Computed values

compound & space group & system & theory & volume [A^3/atom] & lab value \\
\hline
ZnSiAs$_2$ & R3m & - & PET-OMat-S (machine-learned potential) & 23 & - \\
LiCaAs & P-6m2 & - & r2SCAN+D3(BJ) & 21 & - \\
ReTiS$_2$Te$_2$ & P3m1 & - & r2SCAN+D3(BJ) & 22 & - \\
Ba3SeO6 & R-3 & - & TM & 16 & - \\
Al$_2$Cu & P2$_1$/m & - & EAM (force field) & 15 & Al2Cu (I4/mcm): volume = 14.96 Å³/atom (diffraction) \\
SnPd$_5$Y & P4/mmm & - & DFT-HSE06 & 18 & - \\
PbCdSeTe & P3m1 & at 4.5 GPa & r2SCAN+rVV10 & 30 & - \\
MgS & P4$_2$/mnm & at 2 GPa & PBEsol+D3 & 22 & MgS (Fm-3m) at ambient pressure: volume = 17.61 Å³/atom (diffraction) \\
RaB$_2$H$_6$ & R3m & - & DFT-r2SCAN & 12 & - \\
NiTa & P4/nmm & +1.5% biaxial strain in the (001) plane & DFT (LDA) & 14 & - \\
ordered Mg$_{0.25}$Cd$_{0.25}$Hg$_{0.5}$Se$_{0.25}$Te$_{0.75}$ & Cm & - & MACE-MPA-0+D3(BJ) (machine-learned potential) & 33 & - \\
Lu$_2$S$_2$Te & Immm & - & DFT-PBEsol & 27 & - \\